* PdIrGe (space group P6_3/mmc): PW91 energy of formation -0.07 eV per atom
* CsNa2CuTe2 (space group P4mm): PET-MAD-S 1.6+D3(BJ) (machine-learned potential) lowest optical phonon at the zone centre (negative if imaginary) -53.19 cm⁻¹
* Ga4Cl7 (space group R-3m): PET-OMAD-S (machine-learned potential) lowest optical phonon at the zone centre (negative if imaginary) -36.30 cm⁻¹
* IrAl2 (space group P4/mmm), +1% uniaxial strain along [110]: DFT (LDA) density of states within about 0.2 eV of the Fermi level 0.313 states/eV per atom, mean Fermi velocity 8.641 10⁵ m/s
* RbV3Ge2O9 (space group P6_3/mmc): DFT (r2SCAN) largest spin moment on one atom 1.850 μB
* Tl2NiZrTe4 (space group I-42m): PET-OMat-S (machine-learned potential) energy of formation -0.34 eV per atom
* Ti4AgCu3 (space group Amm2): EAM (force field) (remark: doubtful: it relaxed to a cell whose proportions differ from the given one's by over 8%; without LO-TO splitting) top optical phonon 274 cm⁻¹
* MgZn5Se3Te3 (space group P3m1), +3.38% shear strain between [11-20] and [0001]: DFT (PBEsol) lowest optical phonon at the zone centre (negative if imaginary) 22.93 cm⁻¹
* YAl3Ga2N6 (space group P3m1): hybrid DFT (HSE06) calculated band gap 1.63 eV
* InGa2As2Sb (space group P3m1), (10-10) in-plane biaxial strain of +2%, no out-of-plane cell relaxation: PBE+D3 (remark: doubtful) density of states within about 0.2 eV of the Fermi level 0.028 states/eV per atom
* Ru4Co (space group R-3m), biaxial ε∥ = +1.2%, (0001) plane: DFT (PBE) volume 13.6 Å³ per atom
* TaMoGe2Si2 (space group Amm2): DFT (PBE) volume 15.1 Å³ per atom
* GeSiO4 (space group Cmmm), [010], [100] shear strain component = +4.5%: SevenNet-0 (machine-learned potential) energy relative to the unstrained cell 4.422 meV/atom, shear stress 3.601 GPa
* Al4TeSeS2 (space group P3m1): PBE+D3 hole mass (harmonic mean over directions) 0.307 m_e
* Na4SnO3 (space group Cc), biaxial ε∥ = -0.8%, (100) plane: PBEsol+D3(BJ) calculated smallest direct gap 2.077 eV
* Mg4Zn3O7 (space group R-3m): DFT (r2SCAN) hole mass (harmonic mean over directions) 1.294 m_e
* anti-Th3P4-type La4Bi3: DFT (r2SCAN) calculated band gap 0.00 eV [measured: band gap 0 eV (anti-Th3P4 type, a metal, no gap)]
* Mo4S5Se3 (space group P3m1): HSE06@PBE calculated smallest direct gap 1.676 eV
* ZrVSiN (space group R3m): DFT (r2SCAN) volume 13.5 Å³ per atom
* SnGe6Si (space group Cm), (001) in-plane biaxial strain of +3%, no out-of-plane cell relaxation: DFT (PBEsol) (remark: doubtful) energy relative to the unstrained cell 19.42 meV/atom
* L12 Co3Pt: DFT (PBEsol) lattice constant a 3.604 Å, density 13.19 g/cm³, mean distance to the nearest neighbour 2.549 Å, shortest distance from Pt to its first shell of neighbours 2.549 Å, longest distance from Pt to its first shell of neighbours 2.549 Å [measured: a = 3.664 Å]
* Sn2GeSiO8 (space group Pmmm), +1.6% uniaxial strain along [100]: DFT (PBE) volume 10.9 Å³ per atom
* stage-1 LiC6, (0001) in-plane biaxial strain of +3%, no out-of-plane cell relaxation: DFT (PBEsol) density of states within about 0.2 eV of the Fermi level 0.163 states/eV per atom, energy relative to the unstrained cell 44.97 meV/atom, mean in-plane stress, positive in tension 28.75 GPa
* In3GaAs2Sb2 (space group Cm), biaxial ε∥ = +1.2%, (010) plane: HSEsol calculated band gap 0.00 eV
* W3Mo (space group P2/m), (100) in-plane biaxial strain of -2.4%, no out-of-plane cell relaxation: PET-OMAD-S (machine-learned potential) energy relative to the unstrained cell 38.87 meV/atom, mean in-plane stress, positive in tension -17.58 GPa
* Co2Al5 (space group C2/m): DFT (LDA) shortest distance from Co to its first shell of neighbours 2.439 Å, longest distance from Co to its first shell of neighbours 2.670 Å
* Ga3B3N4P2 (space group P3m1): rev-vdW-DF2 volume 12.0 Å³ per atom
* TaMo7N8 (space group P3m1): PET-OMat-S (machine-learned potential) lowest optical phonon at the zone centre (negative if imaginary) -62.91 cm⁻¹
* Cd6ZnS7 (space group Cm): DFT (PBEsol) lattice constant a 17.80 Å, lattice constant b 4.065 Å, lattice constant c 9.989 Å, density 4.782 g/cm³, mean distance to the nearest neighbour 2.467 Å, β of the conventional cell 112.1 °
* VNbCP (space group R3m): DFT (PBE) lowest optical phonon at the zone centre (negative if imaginary) 210.1 cm⁻¹
* Li3NbS4 (space group P-43m), biaxial ε∥ = +0.75%, (001) plane: PET-OMat-S (machine-learned potential) volume 28.6 Å³ per atom
* Al2SbAs (space group P-4m2): RPBE elastic Debye temperature 324.3 K